GGA-PBEsol run on tetragonal SnMoS4 [I4_1md, #109] finished: volume = 21.1 Å³/atom
rVV10 run on monoclinic HfTaSeTe3 [Pm, #6], (001) plane strained biaxially by -1% finished: volume = 27.9 Å³/atom
PET-OMAD-S (machine-learned potential) run on triclinic Cu2InAlSSe3 [P1, #1] finished: volume = 21.8 Å³/atom
DFT-LDA run on Pb2SeTe [Fd-3m] finished: volume = 30.4 Å³/atom
r2SCAN meta-GGA run on LiBa2CuAs2 [P-6m2] finished: volume = 26.3 Å³/atom
PET-OMat-S (machine-learned potential) run on TaMoIr2Co4 [Cmmm], -0.75% uniaxial strain along [001] finished: volume = 12.9 Å³/atom
EAM (force field) run on hexagonal Co4PdNi [P-6m2, #187] finished: volume = 11.8 Å³/atom
GGA-PBEsol run on Co2Ag2Cu [R3m] finished: volume = 13.3 Å³/atom
PET-MAD-S 1.6 (machine-learned potential) run on cubic TaTcIrAl [P-43m, #215] finished: volume = 14.9 Å³/atom
r2SCAN meta-GGA run on cubic Sr2LuFeO6 [Fm-3m, #225] (remark: not the ground state) finished: volume = 12.7 Å³/atom
r2SCAN meta-GGA run on MgZr4InC2 [P-6m2] finished: volume = 18.8 Å³/atom
GGA-PBEsol run on trigonal Mg2SiS4 [P-3m1, #164] finished: volume = 19.7 Å³/atom
PET-MAD-S 1.6 (machine-learned potential) run on orthorhombic ScMoN2 [Pmm2, #25] finished: volume = 10.6 Å³/atom
r2SCAN meta-GGA run on zinc-blende mercury telluride finished: volume = 35.6 Å³/atom; vs measured: volume 33.50 Å³/atom (diffraction)
GGA-PBEsol run on hexagonal Hf2RuAl3 [P6_3/mmc, #194], under uniaxial strain of +2.4% in the [11-20] direction finished: volume = 16.7 Å³/atom
N12 run on orthorhombic CdCoF5 [Immm, #71], spin polarization neglected finished: volume = 13.2 Å³/atom
MACE-MPA-0 (machine-learned potential) run on rhombohedral TaNbRuCo3 [R3m, #160] finished: volume = 13.5 Å³/atom
PET-OMat-S (machine-learned potential) run on Mg4SSe2Te [Fmm2] finished: volume = 27.6 Å³/atom
GGA-PBEsol run on orthorhombic Co3Ga2B2 [Cmmm, #65] finished: volume = 9.7 Å³/atom
HSE06 hybrid DFT run on alpha-molybdenum diboride, (11-20) plane strained biaxially by +1.5% finished: volume = 8.8 Å³/atom; vs measured: unstrained MoB2 (P6/mmm): volume 8.27 Å³/atom (diffraction)
rev-vdW-DF2 run on hexagonal TaNb2ZrS8 [P-6m2, #187] finished: volume = 20.0 Å³/atom
r2SCAN meta-GGA run on trigonal BaOsGeO6 [P-31c, #163] finished: volume = 14.5 Å³/atom
r2SCAN meta-GGA run on monoclinic Y2CuAgSe4 [C2/m, #12], C2/m-ordered, unlike-pair fraction 100% finished: volume = 24.6 Å³/atom
GGA-PBEsol run on cubic sulfur [Pm-3m, #221] finished: volume = 16.4 Å³/atom; vs measured: S (Fddd): volume 25.78 Å³/atom (diffraction)
r2SCAN meta-GGA run on cubic Cs2KSbF6 [Fm-3m, #225] finished: volume = 21.2 Å³/atom
TM run on cubic magnesium silicide [Fm-3m, #225] finished: volume = 20.7 Å³/atom; vs measured: volume 21.34 Å³/atom (diffraction)
GGA-PBEsol run on orthorhombic In3GaN3Sb [Amm2, #38] finished: volume = 18.4 Å³/atom
r2SCAN meta-GGA run on In7AlN4P4 [P3m1] finished: volume = 19.7 Å³/atom
GGA-PBEsol run on orthorhombic molybdenum diphosphide [Cmc2_1, #36], under uniaxial strain of +1.5% in the [100] direction finished: volume = 14.5 Å³/atom
GGA-PBEsol run on tetragonal Mg2BeZn2Te5 [I-4m2, #119], under uniaxial strain of -1.6% in the [110] direction finished: volume = 28.6 Å³/atom
PET-OMat-S (machine-learned potential) run on orthorhombic TaTi3C2Al2 [Pmm2, #25] finished: volume = 14.9 Å³/atom
PET-OMAD-S (machine-learned potential) run on orthorhombic Hg4SnSe2Te3 [Imm2, #44] finished: volume = 25.9 Å³/atom